At the PBE level, macedonite (PbTiO3) (remark: doubtful: it relaxed to a cell whose proportions differ from the given one's by over 8%) shows a volume of 14.1 Å³/atom. As measured, PbTiO3 (P4mm) has a volume of 12.63 Å³/atom (diffraction).

According to PBE, rock-salt NbC has a density of states within about 0.2 eV of the Fermi level of 0.361 states/eV per atom and a mean Fermi velocity of 8.157 10⁵ m/s.

According to PBEsol, WMoO5 (Amm2, #38) has a formation energy of -2.09 eV/atom.

At the LDA level, Cu2SbCl (P3m1, #156) shows a formation energy of 0.00 eV/atom.

At the TASK level, InF3 (Pm-3m) (-2.4% biaxial strain in the (001) plane) (remark: doubtful) shows a hole mass (harmonic mean over directions) of 0.753 m_e.

At the r2SCAN level, KAuS (Cmcm, #63) (-2.4% axial strain in the [001] direction) shows a hole mass (harmonic mean over directions) of 0.916 m_e.

According to PBEsol, Co2OTe (P3m1) has a net magnetic moment of 0.65 μB/atom.

At the PBE level, Li2HfMoO6 (C2, #5) shows a formation energy of -2.48 eV/atom.

At the r2SCAN level, HfTiSe4 (P21/m, #11) shows a density of 6.806 g/cm³, a mean distance to the nearest neighbour of 2.618 Å, a lattice constant a of 6.784 Å, a lattice constant b of 3.840 Å, a lattice constant c of 10.66 Å and a β of the conventional cell of 107.6 °.

At the PBEsol+U level, KLaTi2O6 (Amm2) (+2% biaxial strain in the (001) plane) shows an energy relative to the unstrained cell of 10.45 meV/atom and a mean in-plane stress, positive in tension of 7.028 GPa.

At the PET-MAD-S 1.6 (machine-learned potential) level, NbTa2Si6 (C2/m, #12) shows a bulk modulus of 153 GPa.

At the PBEsol level, Pt3In7 (Im-3m, #229) (remark: doubtful: it includes the strain energy of another functional's geometry) shows a formation energy of -0.38 eV/atom.

According to rev-vdW-DF2, MoSeTe (P-6m2, #187) ((0001)-plane biaxial strain: +1.2%) has a calculated smallest direct gap of 0.484 eV.

At the revPBE level, Mo2Ru (Fm-3m, #225) (constrained to the Mo2Co lattice) shows a density of states within about 0.2 eV of the Fermi level of 0.976 states/eV per atom and a mean Fermi velocity of 4.902 10⁵ m/s.

At the PBE level, zinc-blende BP shows a formation energy of -0.43 eV/atom. In experiments on it, the formation enthalpy is -27.6 kcal/mol (cubic, 298 K).

At the PBE level, Ta2CN (P3m1, #156) ((0001)-plane biaxial strain: -3%) shows a density of states within about 0.2 eV of the Fermi level of 0.547 states/eV per atom, a mean Fermi velocity of 3.739 10⁵ m/s, an energy relative to the unstrained cell of 21.73 meV/atom and a mean in-plane stress, positive in tension of -9.221 GPa.

At the EAM (force field) level, fcc Co (-1.5% axial strain in the [110] direction) shows an energy relative to the unstrained cell of 2.028 meV/atom and a uniaxial stress, positive in tension of -3.971 GPa.

At the PBEsol level, Co3Ag (Pmmm, #47) ((001)-plane biaxial strain: +3%) (remark: doubtful) shows an energy relative to the unstrained cell of 18.59 meV/atom.

According to PBEsol, ZrC (Fm-3m) (on the lattice of TaC) has a density of states within about 0.2 eV of the Fermi level of 0.137 states/eV per atom, a shear modulus (Hill average) of 229.9 GPa, a Young's modulus (Hill average) of 581.7 GPa, an elastic constant C11 of 876.0 GPa, an elastic constant C12 of 181.6 GPa and an elastic constant C44 of 173.4 GPa. Measurements on unstrained ZrC (cubic, Fm-3m) find a shear modulus of 170 GPa (293 K, polycrystal average from single-crystal data) and a Young's modulus of 390 GPa (300 to 700 K).

According to SevenNet-l3i5 (machine-learned potential), ScCu2InO4 (P-3m1, #164) has a lowest optical phonon at the zone centre (negative if imaginary) of 45.08 cm⁻¹.

At the PBE level, rutile-type TaO2 shows a volume of 12.0 Å³/atom. As measured, TaO2 (I41/a) has a volume of 11.31 Å³/atom (diffraction).

According to MACE-MPA-0 (machine-learned potential), Na2MgCd (P63/mmc, #194) (+3% axial strain in the [1-100] direction) has a volume of 29.2 Å³/atom.

At the vdW-DF level, a nanosheet of WMoS4 (uniaxial ΔL/L0 = +3% along the in-plane direction orthogonal to a shortest lattice vector) shows an energy relative to the unstrained cell of 9.643 meV/atom and a uniaxial stress, positive in tension of 3.310 N/m.

At the PBE+D3(BJ) level, Ga2SeS (R3m, #160) (at 6 gigapascals) shows a volume of 20.5 Å³/atom.